Computed values

According to GGA-PBEsol, Ag1 Au2 Mg2 Y2 Zn1 (P-4m2) has an elastic stiffness coefficient c33 of 107.7 GPa, an elastic stiffness coefficient c44 of 27.71 GPa, a ν_VRH of 0.371, a longitudinal sound velocity v_l (polycrystalline) of 3.719 km s⁻¹, a polycrystalline transverse sound velocity of 1.685 km s⁻¹ and a θ_D from the mean sound velocity of 208.9 K.

At the GGA-PBEsol level, Ba2 Br1 Cl1 O2 Zn1 (Cm) shows a Hill-averaged shear modulus G_H of 17.75 GPa, a Young's modulus (Voigt–Reuss–Hill average) of 46.29 GPa, a maximum zone-centre vibrational frequency of the computational cell of 691.3 cm-1, an energy relative to the composition-weighted average of Ba2ZnO2Cl2 and Ba2ZnO2Br2 in their C2/m forms of 3.860 meV/atom, a ν_VRH of 0.304 and a longitudinal sound velocity v_l (polycrystalline) of 3.564 km s⁻¹.

According to HSE, Au1 La1 Sn1 Zn2 (Imm2) has a density of states within about 0.2 eV of the Fermi energy of 0.304 states/eV per atom.

According to GGA-PBEsol, Ag3 Ru1 (P-6m2) (in the unit cell of RuRh3) has a density of states within about 0.2 eV of the Fermi energy of 0.762 states/eV per atom, a ⟨v_F⟩ of 4.285 10⁵ m/s and a degree of spin polarisation around E_F of 5.69 %.

According to PET-OMAD-S (machine-learned potential), Sc7GaN8 (P4/mmm) has a Hill-averaged shear modulus G_H of 156.6 GPa, a Young's modulus (Voigt–Reuss–Hill average) of 369.3 GPa, an elastic stiffness coefficient c11 of 401.7 GPa, an elastic stiffness coefficient c12 of 65.86 GPa, an elastic stiffness coefficient c13 of 101.1 GPa and an elastic stiffness coefficient c33 of 387.1 GPa.

At the SG4 level, Ca1 Ni1 P2 Pd1 (I-4m2) shows a mean atomic volume of 15 Å³/atom.

According to r²SCAN, cesium hexafluorobromate(V) (R-3m) (remark: without LO-TO splitting) has a highest optical phonon frequency at Γ of 559 cm-1. In experiments on CsBrF6 (R-3), the highest zone-centre phonon is 562 cm⁻¹ (powder, Raman).

At the HSE level, α-BaZrP2O8 shows an enthalpy of formation of -3.0 eV per atom.

According to LDA, InAl3AsSb3 (R3m) has a mean atomic volume of 28 Å³/atom.

According to r²SCAN+D4, potassium acid fluoride (R-3m) has a mean electronic dielectric constant ε_∞ of 1.674, a direction-averaged n(0) of 1.294 and a Δn (n_e − n_o) of 0.045. In the lab, KHF2 (I4/mcm) shows a refractive index of 1.327 (at 589 nm, least principal value).

At the r²SCAN level, Cs2ScLuS4 (P-3m1) shows an enthalpy of formation of -2.1 eV per atom.

At the HSE level, ZrAg5Sb (P4/mmm) shows a density of states within about 0.2 eV of the Fermi energy of 0.517 states/eV per atom.

At the HSE level, silicon(II) sulfide (Cmc2_1) shows a calculated E_g (direct) of 0.947 eV.

At the HSE level, sphalerite-type cadmium(II) telluride (+4.5% [110] uniaxial strain) shows a calculated E_gap of 1.4 eV. When unstrained CdTe (F-43m) is measured, the band gap is 1.44 eV.

At the GGA-PBEsol level, Cs4BeSb2 (R-3m) shows a compression modulus of 12 GPa.

At the r²SCAN level, Ru2Si (Fm-3m) shows a mean atomic volume of 15 Å³/atom.